First-principles data

rhombohedral Co3NiGeSi3 in R3 by GFN1-xTB (tight binding) -> bulk modulus K 165 GPa
4H-SiC, (0001) in-plane biaxial strain of -3.6%, no out-of-plane cell relaxation by DFT-LDA -> harmonic mean of the directional hole effective masses 0.792 m0, strain-induced change in total energy 56.58 meV per atom, mean in-plane stress σ∥ (positive = tensile) -26.64 GPa; vs experiment: unstrained SiC (4H, P63mc): hole mass = 1 m_e (300 K)
tetragonal ordered Ti0.5Zr0.5C in P4/mmm by GGA-PBE -> formation energy -0.82 eV/atom
tetragonal AgCoSbF6 in P4_2nm by r²SCAN -> magnetic moment per atom 0.33 μB per atom
monoclinic TiPt3Si3Ge in Pm by GGA-PBE -> shortest Pt–neighbor distance in the first coordination shell 2.419 Å, longest Pt bond length in the first coordination shell 2.939 Å
Sn2CGe in P3m1 by SevenNet-0 (machine-learned potential) (remark: doubtful: it relaxed to a cell whose proportions differ from the given one's by over 8%; without LO-TO splitting) -> highest phonon wavenumber at q = 0 (without LO–TO splitting) 492 1/cm
tetragonal titanium tungsten chromium carbide TiWCr2C2 in P4mm, uniaxial [110] strain of +1.5% by LAK -> theoretical band gap 0.00 eV
orthorhombic barium antimonide BaSb2 in Cmmm by PET-OMat-S (machine-learned potential) -> cell volume per atom 36.6 Å³/atom; vs experiment: BaSb2 (P21/m): volume = 34.73 Å³/atom (293 K, diffraction)
monoclinic zirconium niobium oxide ZrNbO4 in P2_1 by GGA-PBE (remark: doubtful: it includes the strain energy of another functional's geometry) -> formation energy -2.87 eV/atom
trigonal Mg4GeSiO8 in P3m1, uniaxial [0001] strain of -0.8% by GGA-PBEsol -> theoretical minimum direct energy gap 3.959 eV
Hf2SnSiO8 in I-4m2, -2.4% uniaxial strain along [110] by r²SCAN -> cell volume per atom 11.9 Å³/atom
rhombohedral magnesium zinc sulfide Mg6ZnS7 in R-3m by GGA-PBEsol -> harmonic mean of the directional hole effective masses 0.861 m0
WNb3Si4 in Pm by DFT-LDA -> density of states N(E) averaged over approximately EF ± 0.2 eV 0.620 states/eV per atom
La2ReO5 in P4/n by MACE-MPA-0 (machine-learned potential) -> wavenumber of the lowest-lying optical phonon at the Brillouin zone centre (negative if imaginary) 62.85 1/cm
Nb2AgCu in P4mm by GGA-PBEsol -> cell volume per atom 16.1 Å³/atom
cubic LaSnAlTiO6 in F-43m, uniaxial [001] strain of -3.6% by TPSS -> harmonic mean of the directional hole effective masses 0.528 m0, strain-induced change in total energy 12.92 meV per atom, uniaxial stress (tension positive) -10.09 GPa